Within PET-OMat-S (machine-learned potential), GaPb3 [Fm-3m] is found to have a lowest optical phonon at the zone centre (negative if imaginary) of 51.01 cm⁻¹. Within HSE06@PBE, lutetium trifluoride (LuF3) [P-3m1] is found to have a computed band gap of 9.91 eV. BaYAs [I4/mmm] ((110) biaxial strain, ε = -1%) was studied in AM05, where its computed band gap equals 0.00 eV. RuNiSi4 [P4/mmm] ((110) biaxial strain, ε = +3%) was studied in WC, where its density of states within about 0.2 eV of the Fermi level equals 0.355 states/eV per atom. Within WC, HfTaCSi [R3m] (P = 10 GPa) is found to have a computed band gap of 0.00 eV. Within r2SCAN meta-GGA, ordered Rb0.5Li0.5Au [P4/mmm] (P = 2 GPa) is found to have a density of states within about 0.2 eV of the Fermi level of 0.183 states/eV per atom. Within DFT (PBE), InScO3 [C2/m] ((010) biaxial strain, ε = +2%) is found to have a mean electron effective mass of 0.41 electron masses. Within SCAN, Pb2SnTiO6 [R3m] (remark: doubtful: it includes the strain energy of another functional's geometry) is found to have a formation energy of -2.10 eV per atom. lithium metasilicate (Li2SiO3) [Cmc21] ((001) biaxial strain, ε = -3.6%) was studied in PET-MAD-S 1.6+D3(BJ) (machine-learned potential), where its volume equals 9.1 Å³ per atom. As measured, unstrained Li2SiO3 (Cmc21) has a volume of 9.84 Å³/atom (diffraction). cubic ReO3 [Pm-3m] was studied in BLYP+U, where its lowest optical phonon at the zone centre (negative if imaginary) equals 326.1 cm⁻¹. Within DFT-LDA, GeSi2O6 [C2] is found to have a mean electron effective mass of 0.59 electron masses. ScNbN2O [Cmmm] (uniaxial strain ε = +1% along [010]) was studied in DFT (PBE), where its volume equals 16.6 Å³ per atom.